Simulation summary

Task: estimate the PET-MAD-S 1.6 (machine-learned potential) result for orthorhombic Sr<sub>2</sub>MgBi<sub>2</sub> intermetallic (space group Cmc2<sub>1</sub>).
Answer: VRH shear modulus G 17.90 GPa, E<sub>VRH</sub> 43.87 GPa, ν<sub>VRH</sub> 0.226, isotropic aggregate V<sub>P</sub> 2.984 km s⁻¹, polycrystalline transverse sound velocity 1.776 km s⁻¹ and Debye temperature from elastic constants 177.1 K

Q: What does GGA-PBEsol give for monoclinic Cs<sub>2</sub>SrZn<sub>2</sub>S<sub>4</sub> (cesium strontium zinc sulfide) (space group C2/m)?
A: The VRH shear modulus G is 17.70 GPa, the E<sub>VRH</sub> is 43.92 GPa, the ν<sub>VRH</sub> is 0.241, the isotropic aggregate V<sub>P</sub> is 3.520 km s⁻¹ and the polycrystalline transverse sound velocity is 2.057 km s⁻¹.

Task: estimate the rigid-ion Morse (force field) result for Sr6ZrO8 (space group Fm-3m).
Answer: VRH shear modulus G 40.36 GPa, E<sub>VRH</sub> 101.7 GPa, C<sub>11</sub> 139.9 GPa, C<sub>12</sub> 36.23 GPa, C<sub>44</sub> 34.10 GPa and ν<sub>VRH</sub> 0.261

Task: estimate the Stillinger-Weber (force field) result for trigonal Cd<sub>2</sub>HgSe<sub>2</sub>Te (space group P3m1).
Answer: VRH shear modulus G 22.73 GPa, E<sub>VRH</sub> 58.91 GPa, C<sub>11</sub> 78.63 GPa, C<sub>12</sub> 31.67 GPa, C<sub>13</sub> 31.31 GPa and C<sub>33</sub> 87.27 GPa

Q: What does PET-OMat-S+D3(BJ) (machine-learned potential) give for monoclinic ordered In<sub>0.2</sub>Al<sub>0.8</sub>Sb (space group Cm)?
A: The VRH shear modulus G is 25.52 GPa, the E<sub>VRH</sub> is 65.66 GPa, the ν<sub>VRH</sub> is 0.286, the estimated Vickers hardness (empirical correlation) is 3.854 GPa, the isotropic aggregate V<sub>P</sub> is 4.317 km s⁻¹ and the polycrystalline transverse sound velocity is 2.362 km s⁻¹.

Task: estimate the Stillinger-Weber (force field) result for orthorhombic ordered Cd<sub>0.4</sub>Hg<sub>0.6</sub>S<sub>0.6</sub>Se<sub>0.4</sub> (space group Imm2).
Answer: VRH shear modulus G 27.30 GPa, E<sub>VRH</sub> 71.12 GPa, ν<sub>VRH</sub> 0.303, isotropic aggregate V<sub>P</sub> 3.749 km s⁻¹, polycrystalline transverse sound velocity 1.994 km s⁻¹ and Debye temperature from elastic constants 223.5 K

Task: estimate the PET-OMAD-S (machine-learned potential) result for orthorhombic Cu<sub>2</sub>PtNi intermetallic (space group Pmmm).
Answer: VRH shear modulus G 60.15 GPa, E<sub>VRH</sub> 163.4 GPa, ν<sub>VRH</sub> 0.358, isotropic aggregate V<sub>P</sub> 4.569 km s⁻¹, polycrystalline transverse sound velocity 2.146 km s⁻¹ and Debye temperature from elastic constants 313.2 K

Task: estimate the PET-OMat-S (machine-learned potential) result for cubic HfFeCoGa intermetallic (space group F-43m).
Answer: VRH shear modulus G 98.03 GPa, E<sub>VRH</sub> 247.0 GPa, C<sub>11</sub> 304.0 GPa, C<sub>12</sub> 105.3 GPa, C<sub>44</sub> 97.14 GPa and ν<sub>VRH</sub> 0.260

Q: What does SevenNet-l3i5 (machine-learned potential) give for tetragonal LaRh<sub>2</sub>Si<sub>2</sub>N (space group I4/mmm)?
A: The VRH shear modulus G is 37.34 GPa, the E<sub>VRH</sub> is 104.4 GPa, the C<sub>11</sub> is 201.6 GPa, the C<sub>12</sub> is 143.4 GPa, the C<sub>13</sub> is 146.9 GPa and the C<sub>33</sub> is 266.7 GPa.

Q: What does MACE-MPA-0 (machine-learned potential) give for orthorhombic Co<sub>2</sub>Ni<sub>2</sub>Ga<sub>3</sub>Hg intermetallic (space group Fmmm)?
A: The VRH shear modulus G is 39.70 GPa, the E<sub>VRH</sub> is 109.5 GPa, the frequency of the highest optical mode at Γ in the computed cell is 260.6 cm-1, the mixing energy relative to CoNiGa<sub>2</sub> and CoNiHg<sub>2</sub> in the P4/mmm structure is 65.05 meV atom⁻¹, the ν<sub>VRH</sub> is 0.379 and the isotropic aggregate V<sub>P</sub> is 4.482 km s⁻¹.

Task: estimate the PET-MAD-S 1.6 (machine-learned potential) result for rhombohedral GePb<sub>5</sub>C<sub>2</sub> (space group R3m).
Answer: VRH shear modulus G 6.66 GPa, E<sub>VRH</sub> 18.92 GPa, C<sub>11</sub> 62.33 GPa, C<sub>12</sub> 30.08 GPa, C<sub>13</sub> 25.41 GPa and C<sub>33</sub> 66.16 GPa

Task: estimate the MACE-MPA-0 (machine-learned potential) result for hexagonal Zr<sub>4</sub>AuAlN<sub>2</sub> (zirconium gold aluminum nitride) (space group P-6m2).
Answer: VRH shear modulus G 62.26 GPa, E<sub>VRH</sub> 162.5 GPa, C<sub>11</sub> 229.0 GPa, C<sub>12</sub> 91.54 GPa, C<sub>13</sub> 102.7 GPa and C<sub>33</sub> 199.5 GPa

Task: estimate the PET-OMAD-S (machine-learned potential) result for tetragonal BaAg<sub>2</sub>Te<sub>2</sub> (barium silver telluride) (space group I4/mmm).
Answer: VRH shear modulus G 16.41 GPa, E<sub>VRH</sub> 43.87 GPa, C<sub>11</sub> 74.39 GPa, C<sub>12</sub> 21.65 GPa, C<sub>13</sub> 33.33 GPa and C<sub>33</sub> 79.80 GPa

Task: estimate the PET-OMat-S (machine-learned potential) result for monoclinic Cu<sub>2</sub>HgSnSTe<sub>3</sub> (space group Cm).
Answer: VRH shear modulus G 18.41 GPa, E<sub>VRH</sub> 48.80 GPa, ν<sub>VRH</sub> 0.325, isotropic aggregate V<sub>P</sub> 3.371 km s⁻¹, polycrystalline transverse sound velocity 1.716 km s⁻¹ and Debye temperature from elastic constants 187.2 K

Task: estimate the PET-OMAD-S (machine-learned potential) result for tetragonal NbPt intermetallic (space group P4/mmm).
Answer: VRH shear modulus G 118.9 GPa, E<sub>VRH</sub> 302.0 GPa, C<sub>11</sub> 414.6 GPa, C<sub>12</sub> 80.45 GPa, C<sub>13</sub> 154.9 GPa and C<sub>33</sub> 362.3 GPa

Task: estimate the PET-MAD-S 1.6 (machine-learned potential) result for CsHgInF6 (space group P312).
Answer: VRH shear modulus G 7.21 GPa, E<sub>VRH</sub> 19.85 GPa, C<sub>11</sub> 48.66 GPa, C<sub>12</sub> 37.62 GPa, C<sub>13</sub> 17.73 GPa and C<sub>33</sub> 25.34 GPa

Q: What does SevenNet-0 (machine-learned potential) give for monoclinic BaSr<sub>2</sub>Au<sub>3</sub>O<sub>6</sub> (barium strontium gold oxide) (space group C2/m)?
A: The VRH shear modulus G is 11.58 GPa, the E<sub>VRH</sub> is 32.42 GPa, the frequency of the highest optical mode at Γ in the computed cell is 549.4 cm-1, the mixing energy relative to BaAuO<sub>2</sub> and SrAuO<sub>2</sub> in the R-3m structure is 0.213 meV atom⁻¹, the ν<sub>VRH</sub> is 0.400 and the isotropic aggregate V<sub>P</sub> is 3.292 km s⁻¹.

Q: What does GGA-PBEsol give for triclinic SrZrPbO<sub>5</sub> (strontium zirconium lead oxide) (space group P-1)?
A: The VRH shear modulus G is 36.07 GPa, the E<sub>VRH</sub> is 93.00 GPa, the ν<sub>VRH</sub> is 0.289, the isotropic aggregate V<sub>P</sub> is 4.369 km s⁻¹ and the polycrystalline transverse sound velocity is 2.379 km s⁻¹.

Task: estimate the DFT-LDA result for KTaO3 (space group Pm-3m) (started as P4mm).
Answer: VRH shear modulus G 134.8 GPa, E<sub>VRH</sub> 335.7 GPa, C<sub>11</sub> 495.6 GPa, C<sub>12</sub> 81.83 GPa and C<sub>44</sub> 100.5 GPa
Experiment gives it a shear modulus of 124 GPa, a Young's modulus of 316 GPa, a C11 of 393.6 GPa, a C12 of 103 GPa (cubic, single crystal, 298 K) and a C44 of 99 GPa (cubic perovskite, single crystal, Brillouin scattering).

Task: estimate the PET-MAD-S 1.6 (machine-learned potential) result for MgCdZn2O4 (space group R3m).
Answer: VRH shear modulus G 32.25 GPa, E<sub>VRH</sub> 89.22 GPa, C<sub>11</sub> 182.9 GPa, C<sub>12</sub> 96.62 GPa, C<sub>13</sub> 89.76 GPa and C<sub>33</sub> 232.1 GPa

Task: estimate the DFT-LDA result for trigonal CdHg<sub>2</sub>SeTe<sub>2</sub> (space group P3m1).
Answer: VRH shear modulus G 14.44 GPa, E<sub>VRH</sub> 39.40 GPa, C<sub>11</sub> 72.46 GPa, C<sub>12</sub> 38.67 GPa, C<sub>13</sub> 34.09 GPa and C<sub>33</sub> 77.55 GPa

Q: What does PET-OMat-S (machine-learned potential) give for orthorhombic CaMg<sub>2</sub>PdPt intermetallic (space group Cmcm)?
A: The VRH shear modulus G is 21.50 GPa, the E<sub>VRH</sub> is 58.11 GPa, the frequency of the highest optical mode at Γ in the computed cell is 324.5 cm-1, the mixing energy relative to CaMg<sub>2</sub>Pt<sub>2</sub> and CaMg<sub>2</sub>Pd<sub>2</sub> in the I4/mmm structure is 0.720 meV atom⁻¹, the ν<sub>VRH</sub> is 0.351 and the isotropic aggregate V<sub>P</sub> is 3.912 km s⁻¹.

Q: What does GGA-PBEsol give for monoclinic ordered Sc<sub>0.25</sub>In<sub>0.25</sub>Al<sub>0.5</sub>N (space group P2/m)?
A: The VRH shear modulus G is 146.5 GPa, the E<sub>VRH</sub> is 360.6 GPa, the ν<sub>VRH</sub> is 0.231, the isotropic aggregate V<sub>P</sub> is 8.681 km s⁻¹ and the polycrystalline transverse sound velocity is 5.137 km s⁻¹.

Q: What does DFT-LDA give for orthorhombic RbNa<sub>2</sub>H<sub>3</sub> (rubidium sodium hydride) (space group Immm)?
A: The VRH shear modulus G is 15.48 GPa, the E<sub>VRH</sub> is 37.68 GPa, the ν<sub>VRH</sub> is 0.217, the isotropic aggregate V<sub>P</sub> is 4.412 km s⁻¹ and the polycrystalline transverse sound velocity is 2.653 km s⁻¹.